Calculated properties

[DFT-PBEsol] NbGa₁₂ (Im-3, cubic): volume per atom = 17.1 A^3/atom
[evGW0@r2SCAN] CTe₂ (Pbcn, orthorhombic): theoretical bandgap = 2.50 eV
[DFT-PBEsol] AgGaSeSO8 (Cm): strong-absorption onset (α = 10 μm⁻¹) = 4.103 eV, 589 nm reflectivity = 11.77 %, 589 nm refractive index = 2.041, optical extinction coefficient at a wavelength of 589 nm = 0.073, 193 nm refractive index = 2.043, optical extinction coefficient at a wavelength of 193 nm = 0.455
[DFT-PBEsol] TiSnS₄ (P-4m2, tetragonal) (remark: doubtful: the gap is so narrow that the bands may be inverted): average electron effective mass = 0.40 m0
[PBEsol+SOC] ordered RuCo₄In₂.₅Ga₀.₅ (I4/mmm, tetragonal): magnetization M = 0.60 μ_B/atom
[vdW-DF-cx] Zn₂SiO₄-II: theoretical bandgap = 2.87 eV; vs measured: Zn2SiO4 (willemite, R-3): band gap = 5.4 eV
[r2SCAN+D3(BJ)] TiSn₃SSe₇ (P3m1, trigonal), ε_biax = +0.75% in the (0001) plane: energy difference ΔE with respect to the unstrained lattice = 1.195 meV atom⁻¹, avg. in-plane stress (+ = tension) = 1.016 GPa
[DFT-r2SCAN] Cu₂GeS₃ (Imm2, orthorhombic), ε_biax = +0.5% in the (001) plane: volume per atom = 18.4 A^3/atom
[rSCAN] ScTaO₄ (Cmmm, orthorhombic), uniaxial strain ∥ [010]: +1%: volume per atom = 12.0 A^3/atom
[DFT (LDA)] Ru₂HfGe₂ (I4/mmm, tetragonal) (remark: doubtful: it includes the strain energy of another functional's geometry): E_form = -0.32 eV per atom
[DFT-r2SCAN] La₄SbSe₂S (Fmmm, orthorhombic): E_form = -2.10 eV per atom
[DFT-r2SCAN] Zn₂SbTi₃O₈ (R-3m, rhombohedral), ε_biax = +1% in the (10-10) plane: unit-cell edge length c = 16.41 Å, density ρ = 5.351 g/cm³, mean nearest-neighbour distance = 2.041 Å, smallest first-neighbour distance of antimony = 2.252 Å, largest Sb–ligand distance in the first coordination shell = 2.258 Å, perpendicular strain ε⊥ along the (10-10) normal = -0.939 %
[rVV10] C₂H₈MgN₂O₄S₂ (P2₁/c, monoclinic), under an applied pressure of 2 GPa: volume per atom = 10.9 A^3/atom; vs measured: C2H8MgN2O4S2 (P21/c) at ambient pressure: volume = 12.83 Å³/atom (diffraction)
[DFT-r2SCAN] X2-Sc₂SiO₅, ε_biax = +1.5% in the (001) plane: energy difference ΔE with respect to the unstrained lattice = 4.075 meV atom⁻¹, avg. in-plane stress (+ = tension) = 3.671 GPa
[DFT-PBEsol] ordered LaAgAl₀.₅In₀.₅Ga₂ (Pmm2, orthorhombic): DOS within ~0.2 eV of EF = 0.292 states/eV per atom, Voigt–Reuss–Hill shear modulus = 39.47 GPa, Hill Young's modulus EH = 101.8 GPa, ν_VRH = 0.289, longitudinal sound velocity vl (polycrystalline) = 4.279 km s⁻¹, polycrystalline transverse sound velocity = 2.331 km s⁻¹
[SCAN] NbVCl₆ (Fm-3m, cubic): DOS within ~0.2 eV of EF = 0.537 states/eV per atom, spin polarization near the Fermi level = -99.84 %, largest local magnetic moment (spin contribution) = 2.441 μ_B
[TM] Cr₂OSBr₂ (Pmmn, orthorhombic), under an applied pressure of 1.5 GPa: magnetization M = 1.00 μ_B/atom
[DFT-r2SCAN] Sr₄Mg₄SnPb₃ (Pm, monoclinic): average distance from the Pb site to the atoms in its nearest-neighbour shell = 3.247 Å
[DFT-r2SCAN] AgInTeS (I2₁2₁2₁, orthorhombic), uniaxial strain ∥ [100]: -2%: length of lattice vector a = 5.961 Å, b = 6.375 Å, unit-cell edge length c = 12.12 Å, density ρ = 5.513 g/cm³, mean nearest-neighbour distance = 2.597 Å, smallest first-neighbour distance of tellurium = 2.775 Å
[DFT-r2SCAN] MgZnGa2Al2O8 (Imm2): average electron effective mass = 0.32 m0
[DFT-HSE06] La2In2Ge2O (I4/mmm), on the lattice of La2Y2Ge2O: DOS within ~0.2 eV of EF = 0.334 states/eV per atom
[DFT-HSE06] Mg3Cd3S4Se2 (P3m1), +3% biaxial strain in the (0001) plane, other dimensions held: mean nearest-neighbour distance = 2.572 Å, smallest first-neighbour distance of magnesium = 2.484 Å, largest Mg–ligand distance in the first coordination shell = 2.626 Å
[DFT-PBEsol] Ni₇Al (Fm-3m, cubic): volume per atom = 10.7 A^3/atom
[DFT-PBEsol] Ta₅Sb (Cmmm, orthorhombic), under an applied pressure of 0.5 GPa: volume per atom = 18.0 A^3/atom